{"compound": "Sn6MgZnO8", "space_group": "P1", "method": "MACE-MPA-0 (machine-learned potential)", "shear sound speed (polycrystalline) [km s⁻¹]": 1.610, "θD from elastic constants [K]": 199.9}
{"compound": "hexagonal CdO₃Zn₂", "space_group": "No. 186", "system": "neutral Zn vacancy (site 2 of 2), 36-atom cell, from the pure elements", "method": "DFT (PBEsol)", "energy of formation [eV]": 5.27}
{"compound": "Si2CGe", "space_group": "R3m", "system": "Al substituting for Si (3-fold site), under +0.5% of biaxial strain in the (0001) plane (on the ordered crystal's own axes), 12.5% Al", "method": "DFT (PBE)", "density of states within about 0.4 eV of the Fermi energy [states/eV per atom]": 0.151}
{"compound": "Ba2WTeO8", "space_group": "I-4", "method": "DFT (PBEsol)", "atomic volume [Å3/atom]": 16.5}
{"compound": "Pb4SnSe3Te2", "space_group": "R3m", "system": "(11-20) surface, 4.5 Å film", "method": "DFT (PBE)", "electron affinity χ [eV]": 3.49}
{"compound": "Hf2PtCu", "system": "(110) film, about 9 Å thick", "method": "DFT (PBE)", "work function φ [eV]": 4.01}
{"compound": "tetragonal BaBr₂Na₄S₂", "space_group": "No. 123", "system": "neutral O interstitial, 36-atom cell, from the pure elements", "method": "PBE+D3(BJ)", "remark": "doubtful: it includes the strain energy of another functional's geometry", "energy of formation [eV]": -1.05}
{"compound": "quartz (O₂Si)", "space_group": "No. 154", "system": "(0001) face, 7.4 Å film", "measured": "bulk O2Si (hexagonal, P3121): band gap 8.9 eV (direct)", "method": "HSE06@PBE", "theoretical Eg [eV]": 5.42}
{"compound": "rhombohedral ordered Ga₀.₅Al₁.₅O₃", "space_group": "No. 146", "system": "substitutional Sn impurity at the Al site (site 1 of 3), 1 in 12", "method": "DFT (PBEsol)", "M_tot per cell [μB]": 0.924, "largest single-site spin moment (m_max) [μB]": 0.308}
{"compound": "RuCoPtNi", "space_group": "P4mm", "system": "(110) surface, 3.7 Å film", "method": "DFT (PBEsol)", "work function φ [eV]": 5.23}
{"compound": "rhombohedral Bi₂Te₃", "space_group": "No. 166", "measured": "volume 33.87 Å³/atom (diffraction)", "method": "DFT (LDA)", "atomic volume [Å3/atom]": 33.2}
{"compound": "orthorhombic Fe₄Ni(010)", "space_group": "No. 69", "system": "4.0 Å film", "method": "DFT (PBE)", "density of states within about 0.2 eV of the Fermi energy [states/eV per atom]": 1.157, "largest single-site spin moment (m_max) [μB]": 2.788}
{"compound": "trigonal AlAsGa₂N₂", "space_group": "No. 156", "system": "substitutional C impurity at the N site (next to 4 Ga), 1 in 8", "method": "DFT (PBEsol)", "density of states within about 0.4 eV of the Fermi energy [states/eV per atom]": 0.108}
{"compound": "tetragonal BiLa₂O₂", "space_group": "No. 139", "system": "substitutional Sb impurity at the Bi site, 1 in 5", "method": "DFT (r2SCAN)", "lattice parameter a [angstrom]": 4.069, "unit cell dimension c [angstrom]": 14.18, "⟨dNN⟩ (dopant site, 20-fold coordination) [angstrom]": 3.934, "change in average atomic volume [%]": -0.480}
{"compound": "orthorhombic NS₂Sc₃", "space_group": "No. 71", "method": "MACE-MPA-0 (machine-learned potential)", "atomic volume [Å3/atom]": 15.5}
{"compound": "trigonal AgAlCo(112̄0)", "space_group": "No. 156", "system": "4.2 Å film", "method": "DFT (PBEsol)", "total magnetic moment per atom [μ_B/atom]": 0.50}
{"compound": "rhombohedral ordered Ba₀.₅Sr₀.₅O(112̄0)", "space_group": "No. 166", "system": "7.6 Å film", "method": "DFT (r2SCAN)", "surface energy σ [J m⁻²]": 0.93}
{"compound": "monoclinic BiLi₂LuS₄(010)", "space_group": "No. 12", "system": "5.8 Å film", "method": "PET-MAD-S 1.6 (machine-learned potential)", "surface energy σ [J m⁻²]": 0.95}
{"compound": "tetragonal O₆Pb₂TiZr", "space_group": "No. 107", "method": "DFT (PBEsol)", "theoretical largest energy gap near the Fermi level [eV]": 2.226, "theoretical HOMO-LUMO gap [eV]": 2.226}
{"compound": "rhombohedral B₂MgO₆Ti", "space_group": "No. 148", "system": "neutral B vacancy, 40-atom cell, from the pure elements", "method": "DFT (LDA)", "remark": "doubtful: it includes the strain energy of another functional's geometry", "energy of formation [eV]": 10.80}
{"compound": "Co4GeSi3", "space_group": "R3", "method": "DFT (r2SCAN)", "lattice parameter a [angstrom]": 6.254, "unit cell dimension c [angstrom]": 7.714}
{"compound": "B2 AlRu(110)", "system": "8.5 Å film", "method": "DFT (PBEsol)", "work function φ [eV]": 4.77}
{"compound": "monoclinic Al₅GaSb₆", "space_group": "No. 8", "method": "PET-OMat-S (machine-learned potential)", "atomic volume [Å3/atom]": 30.2}
{"compound": "Hg2SeS", "space_group": "P-4m2", "method": "DFT (LDA)", "energy relative to the composition-weighted average of HgS and HgSe in their F4̄3m forms [meV per atom]": 4.365}